First-principles data

With GGA-PBE, we obtain for Bi1 Na2 O12 Sb1 Sr6 (space group R-3) a calculated band gap of 2.10 eV.
Calculations on a sheet of SiS2 (space group P21/c) (3 layers) with HSE yield a calculated band gap of 4.18 eV.
With HSE, we obtain for a (010)-oriented surface of InGa2Al2As5 (indium gallium aluminum arsenide) (space group Cm) (film 8.2 angstroms in thickness) a calculated band gap of 1.78 eV.
With HSE06@PBE, we obtain for GaAlO3 (gallium aluminum oxide) (space group Cm) a calculated band gap of 5.06 eV. When GaAlO3 (alloy, R-3c) is measured, the band gap is 6.45 eV (film, XPS energy-loss onset).
Calculations on ordered Hf0.5Zr0.5S2 (space group Cmmm) with GGA-PBE yield a calculated band gap of 0.38 eV.
Calculations on LiBeAs (lithium beryllium arsenide) (space group P4/nmm) with PBE0@PBE yield a calculated band gap of 2.25 eV.
Calculations on a (10-10) film of MnPdGe (about 10 Å thick, with Pt for the outermost Pd) with RPBE yield a calculated band gap of 0.00 eV.
With LDA, we obtain for Al2 As1 Ga2 P3 (space group Pm) a calculated band gap of 1.22 eV.
Calculations on a (110)-oriented surface of 3C-SiC (space group F-43m) (H-passivated thin film, t = 9.3 Å) with PBE0@PBE yield a calculated band gap of 3.61 eV. As measured, bulk SiC (3C, F-43m) has a band gap of 2.2 eV (bulk).
Calculations on Ge1 Hf2 O8 Si1 (space group P-4m2) with r2SCAN0 yield a calculated band gap of 7.27 eV.
Calculations on a (100)-oriented surface of RuVO4 (ruthenium vanadium oxide) (space group Cmmm) (film 9.8 angstroms in thickness) with GGA-PBEsol yield a calculated band gap of 0.00 eV.
Calculations on the (010) surface of MgSiP2 (space group Pna21) (4.0 Å film) with HSE06@PBE yield a calculated band gap of 2.41 eV. In the lab, bulk MgSiP2 (I-42d) shows a band gap of 2.2 eV.
Calculations on ordered PtS0.5Se1.5 (space group Pm) with r2SCAN+rVV10 (remark: doubtful: so small a gap may close between the k-points) yield a calculated band gap of 0.06 eV.
With HSE06@PBE, we obtain for the (11-20) surface of GeSi3 (space group R3m) (5.8 Å film, hydrogen-capped) a calculated band gap of 2.14 eV.
Calculations on a (101)-oriented surface of InTe (indium telluride) (space group I4/mcm) (film 8.1 angstroms in thickness) with GGA-PBE yield a calculated band gap of 0.19 eV. Experiment gives bulk InTe (tetragonal TlSe-type, I4/mcm) a band gap of 0.4 eV (77 K, scanning tunnelling spectroscopy).
With rVV10, we obtain for ordered ZrBr2.5Cl1.5 (space group P1) a calculated band gap of 2.72 eV.
Calculations on a (100)-oriented surface of t-ZrO2 (film 10.9 angstroms in thickness) with r²SCAN yield a calculated band gap of 4.02 eV. When bulk ZrO2 (tetragonal, P42/nmc) is measured, the band gap is 5.8 eV.
Calculations on InGaAl2N4 (indium gallium aluminum nitride) (space group Cm) with PBE0@PBE yield a calculated band gap of 3.58 eV.
With GGA-PBEsol, we obtain for a (100)-oriented surface of Ge1 Si1 W1 (space group I4mm) (film 4.9 angstroms in thickness) a calculated band gap of 0.00 eV.
With RPBE, we obtain for K4ZnAs2 (space group R-3m) a calculated band gap of 0.95 eV.
With LDA, we obtain for NaBaIn3P4 (sodium barium indium phosphide) (space group P-43m) a calculated band gap of 0.00 eV.
Calculations on a (100)-oriented surface of tetragonal SrHfO3 (space group I4/mcm) (film 5.8 angstroms in thickness) with r²SCAN yield a calculated band gap of 4.14 eV. In experiments on bulk SrHfO3 (cubic perovskite, Pm-3m), the band gap is 6.1 eV.
Calculations on a (110)-oriented surface of Ge1 Te4 Zr1 (space group Cmc21) (film 11.5 angstroms in thickness) with r²SCAN yield a calculated band gap of 0.66 eV. As measured, Ge1 Te4 Zr1 (Cmc21) has an optical gap of 0.5 eV (roughly, an indirect gap, at room temperature, from a Tauc plot, on bulk flakes).
Calculations on ScAl3O6 (space group R3) with PBE0 yield a calculated band gap of 7.99 eV.
With r²SCAN, we obtain for the (11-20) surface of Si2CGe (space group R3m) (6.8 Å film) a calculated band gap of 0.00 eV.
Calculations on a (110)-oriented surface of MgAgAs-type YAuPb (film 7.1 angstroms in thickness) with r²SCAN yield a calculated band gap of 0.00 eV.
Calculations on intermetallic Ti2CuAl (space group Pmmm) with r²SCAN yield a calculated band gap of 0.00 eV.
Calculations on TaP (space group I41md) with HSEsol (remark: doubtful: the step to a band edge, which was taken from another method's bands, may not hold here) yield a calculated band gap of 0.00 eV. In experiments on TaP (I41md), the band gap is 0 eV (metallic, no gap).
With GGA-PBEsol, we obtain for the (11-20) surface of GaAl2As3 (space group P3m1) (4.0 Å film) a calculated band gap of 1.74 eV.
Calculations on the (010) surface of TaW2Mo (space group Cmm2) (6.8 Å film) with GGA-PBEsol yield a calculated band gap of 0.00 eV.
Calculations on ordered Sn0.5Ge2.5N4 (space group Pm) with r2SCAN+D3(BJ) yield a calculated band gap of 2.06 eV.
With HSEsol, we obtain for Y2In2AlN5 (space group C2/m) a calculated band gap of 2.47 eV.